{"compound": "Sr-Ni-Ga compound SrNiGa6", "space_group": "P4/mmm", "method": "MACE-MPA-0 (machine-learned potential)", "VRH shear modulus G [GPa]": 32.67, "Young's modulus (Voigt–Reuss–Hill average) [GPa]": 83.08, "C11 [GPa]": 103.4, "C12 [GPa]": 28.39, "C13 [GPa]": 41.91, "C33 [GPa]": 118.2}
{"compound": "Co-Al compound CoAl3", "space_group": "P63/mmc", "system": "+0.75% [0001] uniaxial strain", "method": "hybrid DFT (HSE06)", "DOS near EF (about ±0.2 eV) [states/eV per atom]": 0.141, "ΔE vs. the undeformed cell [meV atom⁻¹]": 0.706, "applied uniaxial stress (σ > 0 for tension) [GPa]": 2.220}
{"compound": "V-Co compound V15Co", "space_group": "Cmmm", "method": "hybrid DFT (HSE06)", "remark": "doubtful: it includes the strain energy of another functional's geometry", "ΔHf [eV atom⁻¹]": -0.01}
{"compound": "Pt-Co-Pd-Ni compound PtCo2PdNi4", "space_group": "Pmmm", "method": "DFT (r2SCAN)", "calculated Eg [eV]": 0.00}
{"compound": "La2NiSnO6", "space_group": "P4/mmm", "system": "at 6 GPa", "method": "DFT-PBEsol", "DOS near EF (about ±0.2 eV) [states/eV per atom]": 0.159, "spin polarization P close to the Fermi level [%]": 11.92, "maximum atom-resolved spin moment [Bohr magnetons]": 0.414}
{"compound": "Ti-Ni compound Ti3Ni4", "space_group": "I4/mmm", "method": "EAM (force field)", "remark": "doubtful: it relaxed to a cell whose proportions differ from the given one's by over 8%", "V/N [Å³ per atom]": 13.8, "lab value": "Ti3Ni4 (R-3): volume = 13.03 Å³/atom (293 K, diffraction)"}
{"compound": "Hf-Mo-Ru compound Hf5MoRu4", "space_group": "P4/mmm", "method": "DFT-PBEsol", "compression modulus [GPa]": 204}
{"compound": "Sc-Ta-Co compound Sc2TaCo", "space_group": "Imm2", "method": "hybrid DFT (HSE06)", "calculated Eg [eV]": 0.00}
{"compound": "USiS", "space_group": "P4/nmm", "system": "+2.4% biaxial strain parallel to (001), zero out-of-plane strain", "method": "LDA (VWN)", "magnetic moment per atom [Bohr magnetons per atom]": 0.56}
{"compound": "Mn3FePb2F12 (manganese iron lead fluoride)", "space_group": "C2", "method": "hybrid DFT (HSE06)", "ΔHf [eV atom⁻¹]": -2.68}
{"compound": "Sr-Pt-Hg compound Sr2PtHg", "space_group": "R3m", "method": "DFT-PBEsol", "min. optical phonon freq. at Γ (imag. as negative) [cm⁻¹]": 48.81}
{"compound": "Hf-Pd compound HfPd5", "space_group": "Cmmm", "system": "lattice fixed to that of MoPd5", "method": "DFT (r2SCAN)", "DOS near EF (about ±0.2 eV) [states/eV per atom]": 0.361}
{"compound": "tungsten (W)", "space_group": "Fd-3m", "system": "+2.25% biaxial strain parallel to (001), zero out-of-plane strain", "method": "DFT-PBEsol", "DOS near EF (about ±0.2 eV) [states/eV per atom]": 1.431, "ΔE vs. the undeformed cell [meV atom⁻¹]": 29.19, "mean in-plane normal stress in the tension-positive convention [GPa]": 12.25}
{"compound": "BaPbHf2O6 (barium lead hafnium oxide)", "space_group": "Pmm2", "system": "strained +2.25% in shear between [001] and [010]", "method": "DFT-PBEsol", "average nearest-neighbour interatomic distance [angstrom]": 2.174, "minimum first-shell distance around O [angstrom]": 2.016, "longest O bond length in the first coordination shell [angstrom]": 2.133}
{"compound": "CaScIn6", "space_group": "P4/mmm", "method": "TPSS", "calculated Eg [eV]": 0.00}
{"compound": "carbon disulfide (CS2)", "space_group": "Cmce", "method": "r2SCAN+D3(BJ)", "V/N [Å³ per atom]": 25.7}